We ran r2SCAN on Ru₂Si (100) (C2/m) (9.7 Å thin film) and found that its work function is 4.1 eV.
When Pb substituting for In (Pb(In)) (next to 4 S) in ordered In₃Se₁.₅S₂.₅ (R3m) (substitution level 1/12) is calculated with HISS, the DOS within ~0.4 eV of EF is 0.236 states/eV per atom.
When Ag₅Cu (110) (P4/mmm) (8.1 Å thin film) is calculated with PBEsol, the work function is 4.5 eV.
We ran BEEF-vdW on a (110) film of PdSn (about 10 Å thick, with Pb for the outermost Sn) and found that its DOS within ~0.2 eV of EF is 0.362 states/eV per atom.
When Mg substituting for Ni in rhombohedral La2MnNiO6 (R-3) (1 in 4) is calculated with HSE06, the theoretical maximum bandgap in the neighbourhood of the Fermi energy is 2.640 eV, the theoretical energy gap between occupied and unoccupied states is 2.640 eV, the total spin moment per cell is 18 Bohr magnetons and the largest local spin magnetic moment μ_spin is 2.861 Bohr magnetons. When undoped La2MnNiO6 (P21/c) is measured, the band gap is 1.4 eV.
We ran HSE06 on Mo substituting for Ru (Mo(Ru)) (site 1 of 2) in Ba₄LaRu₃O₁₂ (R3̄m) (substitution level 1/6) (remark: not the ground state) and found that its total spin moment per cell is 7.996 Bohr magnetons and its largest local spin magnetic moment μ_spin is 1.355 Bohr magnetons.
When B2 NiAl (Pm-3m) is calculated with PBEsol+DMFT, the max. long-lived d moment (PM state) is 0.046 Bohr magnetons and the largest instantaneous d-electron local moment is 0.931 Bohr magnetons.
When WRu₂Ir (Cmcm) is calculated with RPA@r2SCAN, the formation energy per atom is -0.3 eV/atom.
We ran PBEsol on a (110)-oriented film of NbWMo (~8 Å thick ({10-10} of the parent hexagonal lattice)) and found that its a-axis lattice constant is 5.269 Å, its cell length b is 5.280 Å, its ⟨dNN⟩ is 2.607 Å and its height difference Δz between the highest and lowest atoms is 6.322 Å.
We ran PBEsol on CrMn₂Si (Fm3̄m) and found that its formation energy per atom is -0.4 eV/atom.
When PdAl₄Si (I4₁/amd) is calculated with r2SCAN, the formation energy per atom is -0.3 eV/atom.
We ran r2SCAN on Ru3CuAl4 (P4/mmm) and found that its formation energy per atom is -0.7 eV/atom.
When a (101)-oriented film of TaAu (~12 Å thick ({111} of the parent cubic lattice), outermost Ta replaced by Nb) is calculated with r2SCAN, the DOS within ~0.2 eV of EF is 0.756 states/eV per atom.
We ran r2SCAN on CoCuInBi (Pmc2₁) and found that its theoretical band gap Eg is 0.0 eV.
When MoMnGaC (112̄0) (P3̄m1) (5.9 Å thin film) is calculated with PBEsol, the magnetic moment is 0.6 μB per atom.
We ran r2SCAN on ScAu₄ (I4/m) and found that its a-axis lattice constant is 6.603 Å, its unit-cell parameter c is 4.062 Å, its D_calc is 15.62 g/cm³, its ⟨dNN⟩ is 2.886 Å and its average distance d_avg from Sc to the 12 nearest atoms is 2.917 Å.
We ran HSE06 on Ca₂WO₅ (001) (C2) (16.1 Å thin film) and found that its theoretical band gap Eg is 5.1 eV.
We ran HSEsol on Cs₂ThCl₆ (111) (Fm3̄m) (6.2 Å thin film) and found that its theoretical band gap Eg is 6.6 eV.
We ran PBEsol+D3 on InAl₃PSb₃ (Pmm2) and found that its theoretical maximum bandgap in the neighbourhood of the Fermi energy is 0.500 eV and its theoretical energy gap between occupied and unoccupied states is 0.500 eV.
We ran PBEsol on PdAuAgCu (110) (P4mm) (6.1 Å thin film) and found that its theoretical band gap Eg is 0.0 eV.
We ran r2SCAN-L on Pt substituting for Ir (Pt(Ir)) (6-fold site) in Ir₃Ni₅Si₈ (Cm) (substitution level 1/6) and found that its DOS within ~0.4 eV of EF is 0.249 states/eV per atom.
We ran LDA on VCr (Imma) and found that its theoretical band gap Eg is 0.0 eV.
When As substituting for N (As(N)) in Ti₃InN (Cmmm) (substitution level 1/6) is calculated with r2SCAN, the a-axis lattice constant is 8.634 Å, the cell length b is 11.69 Å, the unit-cell parameter c is 3.174 Å, the mean dopant–neighbour distance over the 6 closest atoms is 2.391 Å and the ΔV_atom/V_atom is 4.851 %.
When ordered VSe₀.₇₅S₁.₂₅ (Cm) is calculated with LDA (remark: doubtful: it includes the strain energy of another functional's geometry), the formation energy per atom is -0.9 eV/atom.